Computed values

Within DFT (r2SCAN), iron monoboride in Pnma, orthorhombic (non-spin-polarized) is found to have a mean density of states in a window of roughly ±0.2 eV centred on EF of 0.878 states/eV per atom.
Within DFT (PBEsol), MnBO3 in R-3c, rhombohedral is found to have a mean density of states in a window of roughly ±0.2 eV centred on EF of 0.254 states/eV per atom, a degree of spin polarisation around EF of 99.99 % and a highest spin magnetic moment among all atomic sites of 3.730 μB.
Ni2NBr in P3m1, trigonal was studied in PW91, where its mean density of states in a window of roughly ±0.2 eV centred on EF equals 1.054 states/eV per atom.
AlB2-type titanium diboride was studied in DFT (PBEsol), where its mean density of states in a window of roughly ±0.2 eV centred on EF equals 0.129 states/eV per atom.
Within DFT-LDA, InAlNSb in R3m, rhombohedral ((0001)-plane biaxial strain: +2%) is found to have a mean density of states in a window of roughly ±0.2 eV centred on EF of 0.233 states/eV per atom and a mean in-plane stress σ∥ (positive = tensile) of 2.398 GPa.
Within DFT (PBEsol), BaPd2Sb2 in P4/mmm, tetragonal is found to have a mean density of states in a window of roughly ±0.2 eV centred on EF of 0.399 states/eV per atom.
Within DFT-LDA, rock-salt CdTe in Fm-3m (-2.25% uniaxial strain along [110], other dimensions held) is found to have a mean density of states in a window of roughly ±0.2 eV centred on EF of 0.460 states/eV per atom and an average Fermi velocity of 5.834 10⁵ m/s.
Ba2TiTaO6 in P4/mmm was studied in DFT (PBEsol), where its mean density of states in a window of roughly ±0.2 eV centred on EF equals 0.215 states/eV per atom.
TiCoNiSi6 in P3m1, trigonal (+2% [1-100] uniaxial strain) was studied in DFT-LDA (remark: doubtful: the average over energy may be far from the value at the Fermi level itself, and can even change the other way), where its mean density of states in a window of roughly ±0.2 eV centred on EF equals 0.263 states/eV per atom.
Within DFT (PBE), WNb2C3 in P-3m1, trigonal ((0001)-plane biaxial strain: +2%) is found to have a mean density of states in a window of roughly ±0.2 eV centred on EF of 0.418 states/eV per atom, an E(ε) − E(0) of 15.24 meV per atom and a mean in-plane stress σ∥ (positive = tensile) of 11.11 GPa.
Within DFT (PBEsol), RbN2 in I4/mmm, tetragonal is found to have a mean density of states in a window of roughly ±0.2 eV centred on EF of 0.640 states/eV per atom and an average Fermi velocity of 3.413 10⁵ m/s.
Within optB86b-vdW, ZrTa3Si4 in Pm is found to have a mean density of states in a window of roughly ±0.2 eV centred on EF of 0.536 states/eV per atom.
MoRu2Al in Fm-3m, cubic (P = 6 GPa) was studied in DFT (PBE), where its mean density of states in a window of roughly ±0.2 eV centred on EF equals 0.842 states/eV per atom and its average Fermi velocity equals 2.638 10⁵ m/s.
Within PW91, ordered NiSi0.25Ge0.75 in Pm, monoclinic is found to have a mean density of states in a window of roughly ±0.2 eV centred on EF of 0.297 states/eV per atom.
IrCo2Si6 in P-3m1, trigonal was studied in DFT (r2SCAN), where its mean density of states in a window of roughly ±0.2 eV centred on EF equals 0.292 states/eV per atom.
Within DFT (PBE), CoNi2CuAl4 in Pmmm, orthorhombic is found to have a mean density of states in a window of roughly ±0.2 eV centred on EF of 0.488 states/eV per atom.
Fe6GaSb in P-6m2, hexagonal (AFM stacking of FM (0001) layers) was studied in DFT (r2SCAN), where its mean density of states in a window of roughly ±0.2 eV centred on EF equals 0.801 states/eV per atom, its degree of spin polarisation around EF equals -16.80 % and its highest spin magnetic moment among all atomic sites equals 2.657 μB.
Within DFT (PBEsol), ThFe2 in Fd-3m, cubic (P = 12 GPa) is found to have a mean density of states in a window of roughly ±0.2 eV centred on EF of 1.409 states/eV per atom, a degree of spin polarisation around EF of -48.15 % and a highest spin magnetic moment among all atomic sites of 1.347 μB.
Within rev-vdW-DF2, CdI2-type iron(II) bromide (ε = +2% along [11-20], all other strain components zero) is found to have a mean density of states in a window of roughly ±0.2 eV centred on EF of 0.989 states/eV per atom, an average Fermi velocity of 1.170 10⁵ m/s, a degree of spin polarisation around EF of -100 %, a highest spin magnetic moment among all atomic sites of 3.457 μB, an E(ε) − E(0) of 1.849 meV per atom and a uniaxial stress (tension positive) of 1.226 GPa. When unstrained FeBr2 (P-3m1) is measured, the ordered moment is 3.9 μB (for Fe).
Li2AuGe in F-43m, cubic (P = 3 GPa) was studied in DFT (PBE), where its mean density of states in a window of roughly ±0.2 eV centred on EF equals 0.255 states/eV per atom, its average Fermi velocity equals 9.863 10⁵ m/s, its direction-averaged Drude plasma frequency equals 6.769 eV and its orientationally averaged ρλ figure of merit equals 10.96 10⁻¹⁶ Ω m².
TaRe in Cmmm was studied in DFT (PBEsol), where its mean density of states in a window of roughly ±0.2 eV centred on EF equals 0.512 states/eV per atom and its average Fermi velocity equals 6.967 10⁵ m/s.
WGeSi in I4mm, tetragonal ((001)-plane biaxial strain: -2%) was studied in DFT (PBE), where its mean density of states in a window of roughly ±0.2 eV centred on EF equals 0.207 states/eV per atom, its average Fermi velocity equals 4.889 10⁵ m/s, its E(ε) − E(0) equals 17.39 meV per atom and its mean in-plane stress σ∥ (positive = tensile) equals -9.629 GPa.
Within PW91, FeNiB2 in Amm2 (-0.5% biaxial strain in the (001) plane) is found to have a mean density of states in a window of roughly ±0.2 eV centred on EF of 0.429 states/eV per atom, an average Fermi velocity of 3.194 10⁵ m/s, a degree of spin polarisation around EF of 8.01 % and a highest spin magnetic moment among all atomic sites of 0.995 μB.
Within DFT (PBE), HfZrSnS6 in P3m1, trigonal (P = 2 GPa) is found to have a mean density of states in a window of roughly ±0.2 eV centred on EF of 0.397 states/eV per atom.